r²SCAN+rVV10 run on KBr3 (space group Pnnm) finished: volume = 36 Å^3/atom
HSE06+D3 run on Y2CBr2 (space group P-3m1) finished: volume = 23 Å^3/atom
r2SCAN run on AlB2-type MgB2 finished: volume = 10 Å^3/atom; vs expt.: volume = 9.68 Å³/atom (diffraction)
r2SCAN run on PtCuBe2 (space group P21) finished: volume = 11 Å^3/atom
r²SCAN+rVV10 run on SnThSrRaO6 (space group R3) finished: volume = 16 Å^3/atom
r2SCAN run on Zr3LiN4 (space group I4/mmm) finished: volume = 12 Å^3/atom
r²SCAN+rVV10 run on Li2TiCl6 (space group P-31m) finished: volume = 21 Å^3/atom
r2SCAN run on Pt3CaP (space group P4mm) finished: volume = 17 Å^3/atom
HSE06 run on hexagonal TiBaS3 (space group P63/mmc) finished: volume = 23 Å^3/atom; vs expt.: volume = 22.92 Å³/atom (diffraction)
r2SCAN run on TiBiS2 (space group R-3m) finished: volume = 22 Å^3/atom
r2SCAN run on Zn2YbP2 (space group P-3m1) finished: volume = 18 Å^3/atom; vs expt.: volume = 19.02 Å³/atom (diffraction)
HSE06+D3 run on LiNaCO3 (space group P63/m) finished: volume = 10 Å^3/atom; vs expt.: LiNaCO3 (P1): volume = 10.78 Å³/atom (295 K, diffraction)